Calculations on Tl3TaS4 (I-43m) with HSE06 yield a calculated band gap of 3.20 eV. As measured, Tl3TaS4 (I-43m) has a band gap of 2.7 eV (optical absorption edge).
Calculations on Cu4Zn3 (C2/m, #12) with r2SCAN yield a ρ of 8.69 g/cm³, a cohesive energy of 2.95 eV atom⁻¹ and an electronic DOS g(E_F) of 0.261 per eV per atom.
Calculations on Se3I2Br2 (C2/m, #12) with r²SCAN+rVV10 yield a ρ of 4.45 g/cm³, an energy relative to competing phases of 58 meV atom⁻¹ and a cohesive energy of 2.00 eV atom⁻¹.
With r2SCAN, we obtain for NaAcHg2 (Fm-3m, #225) (NM calculation) a heat of formation of -0.45 eV atom⁻¹.
With r2SCAN, we obtain for Zr3Rh5 (Cmcm, #63) a magnetization M of 0.00 μB/atom.
Calculations on Fe3Be2Ge (P6/mmm, #191) with r2SCAN (remark: the magnetic order is undecided) yield a largest atomic magnetic moment of 2.14 μB, a J_s of 0.85 T, an absolute DOS spin polarization at E_F of 49 % and an energy gain of the FM state over the most stable alternative spin configuration of 3.6 meV per magnetic atom.
With r²SCAN+U, we obtain for Li2CrO3 (Ama2) a magnetization M of 0.00 μB/atom.
With r2SCAN, we obtain for MnS (Pm-3m, #221) a ρ of 4.50 g/cm³, an energy relative to competing phases of 584 meV atom⁻¹, a cohesive energy of 3.63 eV atom⁻¹ and an electronic DOS g(E_F) of 0.08 per eV per atom. Measurements on MnS (Fm-3m) find a cohesive energy of 773.7 kJ/mol, or 4.009 eV per atom (298 K). Measurements on MnS (α, cubic, Fm-3m) find a density of 4 g/cm³ (298 K).
With r²SCAN+U, we obtain for FeGeO3(OH) (Pm, #6) an average volume per atom of 8.8 A^3/atom.
With r²SCAN+rVV10, we obtain for HAsO3 (Cc) a heat of formation of -1.20 eV atom⁻¹.
Calculations on MoO3 (P-1, #2) (NM calculation) with r²SCAN+rVV10 yield a heat of formation of -2.04 eV atom⁻¹. In the lab, MoO3 (Pnma) shows a formation enthalpy of -745.3 kJ/mol (298 K, Kubaschewski thermochemical tables).
With r²SCAN+U, we obtain for YFe2O4 (P2/m, #10) a ρ of 4.97 g/cm³.
Calculations on MgMnP2S6 (C2, #5) with r²SCAN+rVV10 yield a heat of formation of -0.79 eV atom⁻¹.
Calculations on Al2B2P2O11 (Imm2) with PBE yield a heat of formation of -2.51 eV atom⁻¹.
Calculations on Al2SiO2N2 (Pm, #6) with r2SCAN yield a magnetization M of 0.00 μB/atom.
Calculations on Li2B11C3 (Cm, #8) with r2SCAN yield an average volume per atom of 7.0 A^3/atom.